First-principles data

crystal  space group  case  method  result  expt.
nitratine (sodium nitrate)  -  biaxially strained by -3% in the (0001) plane  PBE  cell volume per atom 12.8 Å^3/atom  unstrained NaNO3 (R-3c): volume 12.50 Å³/atom (diffraction)
tantalum niobium oxide TaNbO5  C2/m  -  CHGNet 0.3.0 (machine-learned potential)  cell volume per atom 14.3 Å^3/atom  -
zirconium molybdenum cobalt silicide ZrMoCoSi2  I-4m2  biaxially strained by -0.5% in the (001) plane  MACE-MPA-0 (machine-learned potential)  cell volume per atom 15.2 Å^3/atom  -
niobium tungsten selenide NbWSe4  P-6m2  -  PBE+D3(BJ)  ΔE_f -0.70 eV atom⁻¹  -